{"formula": "InTaO4", "sg": "Cmcm", "case": "-0.8% biaxial strain in the (001) plane", "xc": "optB88-vdW", "cell volume per atom [Å3/atom]": 15.0, "experiment": "unstrained InTaO4 (P2/c): volume 11.98 Å³/atom (diffraction)"}
{"formula": "Cu6Sn", "sg": "R-3m", "xc": "LDA", "cell volume per atom [Å3/atom]": 12.5}
{"formula": "caesium silver bismuth chloride (Cs2AgBiCl6)", "sg": "P4/mmm", "case": "P4/mmm-ordered, unlike-pair fraction 67%", "xc": "PET-MAD-S 1.6+D3(BJ) (machine-learned potential)", "cell volume per atom [Å3/atom]": 31.4, "experiment": "Cs2AgBiCl6 (Fm-3m): volume 31.43 Å³/atom (293 K, diffraction)"}
{"formula": "PdAgSn4", "sg": "P4/mmm", "xc": "WC", "cell volume per atom [Å3/atom]": 23.6}
{"formula": "FrAgCu2S2", "sg": "C2/m", "case": "C2/m order with 33% unlike pairs", "xc": "PET-MAD-S 1.6 (machine-learned potential)", "remark": "doubtful: it relaxed to a cell whose proportions differ from the given one's by over 8%", "cell volume per atom [Å3/atom]": 30.0}
{"formula": "WPt6Zn", "sg": "P4/mmm", "xc": "r2SCAN", "cell volume per atom [Å3/atom]": 15.1}
{"formula": "SrCoGaO6", "sg": "P-31m", "xc": "PBEsol", "cell volume per atom [Å3/atom]": 12.6}
{"formula": "carbon dioxide (CO2)", "sg": "Pbcn", "xc": "LDA", "cell volume per atom [Å3/atom]": 12.6, "experiment": "CO2 (Pa-3): volume 14.82 Å³/atom (150 K, diffraction)"}